DFT results

cubic intermetallic ScMnFe$_4$ (F-43m) by MACE-MPA-0 (machine-learned potential) => K$_0$ 128 GPa
BaAgI2Br (C2) by r2SCAN => crystallographic density D$_x$ 4.883 g/cc, ⟨d$_{NN}$⟩ 2.888 angstrom, cell parameter a 14.93 angstrom, b-axis length 10.80 angstrom, cell length c 4.883 angstrom, ∠(a, c) of the conventional cell 90.61 °
orthorhombic Y$_2$PdGe (yttrium palladium germanide) (Amm2) by HSE06 => average DOS within approximately ±0.2 eV of the Fermi level 0.352 states/eV per atom, average Fermi velocity 4.331 10⁵ m/s
hexagonal La$_2$O$_3$, [11-20] axis strained uniaxially by -1.5% by PBEsol (remark: without LO-TO splitting) => highest optical phonon frequency at Γ 439 1/cm [lab value: unstrained La2O3 (P-3m1): highest zone-centre phonon = 408 cm⁻¹ (single crystal, Raman spectroscopy)]